Calculated properties

Cu₂MnSe₄ (space group I-42d) by DFT-r2SCAN → largest local moment 4.25 Bohr magnetons, magnetization 0.00 T, absolute value of the spin polarization at EF 0.0 %, energy gain of the FM state over the most stable alternative spin configuration -28 meV per magnetic atom
CsF₄V (space group Pmmn) by r2SCAN+U → E_form -3.2 eV atom⁻¹
strontium monouranate (SrUO₄) (space group R-3m) by DD-r2SCANH with spin-orbit coupling → lowest direct band-to-band transition energy minus band gap in DD-r2SCANH 0.29 eV
LiMn2O4 (space group Pmn21) by r2SCAN+U → volumetric mass density 4.36 g/cm^3, energy relative to competing phases 52 meV atom⁻¹, electronic DOS g(EF) 0.30 per eV per atom; vs experimental value: LiMn2O4 (spinel, Fd-3m): density = 4.28 g/cm³ (theoretical (fully dense) value)
BeGaSc₂ (space group Fm-3m) by DFT-r2SCAN → volumetric mass density 4.05 g/cm^3, atomisation energy per atom 4.05 eV atom⁻¹, electronic DOS g(EF) 0.578 per eV per atom
LiRhGeO4 (space group Imma) by DFT-r2SCAN → volumetric mass density 5.63 g/cm^3, energy relative to competing phases -58 meV atom⁻¹, atomisation energy per atom 4.86 eV atom⁻¹; vs experimental value: LiRhGeO4 (spinel): density = 5.55 g/cm³ (X-ray density)
CrGe (space group P213) by DFT-r2SCAN → E_form 0.1 eV atom⁻¹
GaNi₆Se₂ (space group I4mm) by DFT-PBEsol → E_form -0.3 eV atom⁻¹
TlAgTeCl6 (space group P312) by DFT-HSE06 → calculated smallest direct band-gap energy Eg,dir 3.23 eV
AuCl₆Y (space group C2) by r2SCAN+rVV10 → calculated minimum vertical gap of the isolated monolayer minus its band gap 0.00 eV, depth of the highest occupied state below the vacuum level in an isolated layer 8.00 eV, work function difference ΔΦ between the two faces of a free-standing layer 0.00 eV, calculated Eg(monolayer) − Eg(bulk) 0.16 eV, net sheet magnetisation of a free-standing layer 0 μB per nm²
caesium hexafluorohafnate (Cs₂HfF₆) (space group P-3m1) by HSEsol → atomic volume 19 Å3/atom; vs experimental value: volume = 19.65 Å³/atom (diffraction)
NiSbO4 (space group I41md) by DFT-r2SCAN → E_form -1.3 eV atom⁻¹
K₂Ba(OH)₂S·6H₂O (space group P4mm) by r2SCAN+rVV10 → volumetric mass density 2.54 g/cm^3, energy relative to competing phases 4 meV atom⁻¹, atomisation energy per atom 3.72 eV atom⁻¹
molybdenum dinitride (MoN₂) (space group P-6m2) by DFT-r2SCAN → E_form -0.4 eV atom⁻¹
elpasolite K2LiScF6 (space group Fm-3m) by DFT-r2SCAN → net magnetic moment μ 0.0 μB per atom
AsPPt (space group P2₁3) by DFT-HSE06 → calculated smallest direct band-gap energy Eg,dir 1.79 eV
bismuth(III) chloride (BiCl₃) (space group P6₃/m) by DFT-HSE06 → calculated smallest direct band-gap energy Eg,dir 4.26 eV
PdTa2O6 (space group P42/mnm) by DFT-r2SCAN → net magnetic moment μ 0.0 μB per atom
LiGa2BrCl6 (space group Cc) by TASK → calculated direct–fundamental bandgap difference (TASK) 0.00 eV
silver copper selenide (AgCuSe) (space group P2₁2₁2₁) by DFT-HSE06 → calculated smallest direct band-gap energy Eg,dir 0.75 eV
lithium gallium disulfide (LiGaS₂) (space group P3₁21) by DFT-HSE06 → calculated smallest direct band-gap energy Eg,dir 3.80 eV; vs experimental value: LiGaS2 (Pna21): optical gap = 4.02 eV (at 80 K, from a Tauc plot of absorption, on a single crystal)
Hg₂CmF₇ (space group Aem2) by DFT-r2SCAN → volumetric mass density 9.41 g/cm^3, energy relative to competing phases 44 meV atom⁻¹, atomisation energy per atom 3.72 eV atom⁻¹
dipotassium hexafluororhenate (K₂ReF₆) (space group Fm-3m) by DFT-r2SCAN → atomic volume 16 Å3/atom; vs experimental value: K2ReF6 (P-3m1): volume = 15.34 Å³/atom (diffraction)
FeSi₂Y (space group Cmcm), no spin by DFT-r2SCAN → shear modulus μ 87 GPa, E 212 GPa